Computed values

Nd$_2$O$_2$Te in #164; r²SCAN+D3(BJ); max. atomic spin moment m$_s$: 2.688 μ_B
CrGeTe$_3$, two-dimensional (2D) nanosheet; LDA; max. atomic spin moment m$_s$: 2.839 μ_B
CoGeNaO$_4$ in #180; r2SCAN; max. atomic spin moment m$_s$: 3.010 μ_B
Gd$_2$NiO$_6$Pt in #14; PBE+U; max. atomic spin moment m$_s$: 6.840 μ_B
HgMnSSe in #8, +3% biaxial strain in the (001) plane; PBEsol; max. atomic spin moment m$_s$: 4.121 μ_B; strain energy: 9.672 meV atom⁻¹; average of the two in-plane principal stresses (tension taken as positive): 2.183 GPa
MnO$_8$Pb$_3$V in #160; LDA+U; max. atomic spin moment m$_s$: 1.859 μ_B
BaFe2S4 in P6322, +2% uniaxial strain along [11-20], other dimensions held; PBEsol; max. atomic spin moment m$_s$: 2.747 μ_B; strain energy: 1.529 meV atom⁻¹; stress along the uniaxial loading direction (positive for tension): 1.139 GPa
AuCrO$_2$ in #12; HSEsol; max. atomic spin moment m$_s$: 2.843 μ_B
Ni$_2$O$_6$TiV in #146; PBE+U; max. atomic spin moment m$_s$: 1.780 μ_B
trigonal Ag1 Cd1 F6 Ni1 in P$\bar{3}$1c, #163; PBE+U; max. atomic spin moment m$_s$: 1.840 μ_B
MgMnTe$_2$ in #164; PBE (remark: not the ground state); max. atomic spin moment m$_s$: 4.265 μ_B
rhombohedral BiFeO3 in R3c; PBEsol; max. atomic spin moment m$_s$: 3.699 μ_B; vs experiment: ordered moment 3.7 μB (perovskite, for Fe, neutron diffraction)
SrCrSbO4 in Pnma; r2SCAN; max. atomic spin moment m$_s$: 2.780 μ_B
B$_2$Cu$_2$O$_6$Sr in #140; LAK (remark: not the ground state); max. atomic spin moment m$_s$: 0.664 μ_B
F$_4$MnNi in #125; vdW-DF2; max. atomic spin moment m$_s$: 4.590 μ_B
Fe$_{10}$GdV$_2$ in #71; PBE+U; max. atomic spin moment m$_s$: 7.040 μ_B
C$_2$Co$_2$Na$_2$O$_7$ in #9; r2SCAN; max. atomic spin moment m$_s$: 2.560 μ_B
BaBiFeO$_6$Sr in #216, +2.4% biaxial strain in the (001) plane; PBEsol (remark: not the ground state); max. atomic spin moment m$_s$: 2.502 μ_B; strain energy: 12.62 meV atom⁻¹; average of the two in-plane principal stresses (tension taken as positive): 6.098 GPa
Cu$_6$FeGeS$_8$ in #216, at 20 GPa; PBEsol (remark: doubtful); max. atomic spin moment m$_s$: 0.461 μ_B
O$_6$Pb$_2$RuTi in #25, +1.6% biaxial strain in the (001) plane, other dimensions held; PBE; max. atomic spin moment m$_s$: 0.533 μ_B; strain energy: 5.845 meV atom⁻¹; average of the two in-plane principal stresses (tension taken as positive): 4.399 GPa
F$_6$Fe$_2$LiNa in #38, -2% uniaxial strain along [001]; LDA; max. atomic spin moment m$_s$: 3.637 μ_B
AsLiMn in #129; PBE; max. atomic spin moment m$_s$: 4.090 μ_B; vs experiment: ordered moment 3.72 μB (for Mn, at 1.6 K, by neutron diffraction, on a powder)
CrOCl, sheet; PBEsol; max. atomic spin moment m$_s$: 2.692 μ_B
AgCuMn$_2$O$_4$ in #194; r2SCAN; max. atomic spin moment m$_s$: 3.930 μ_B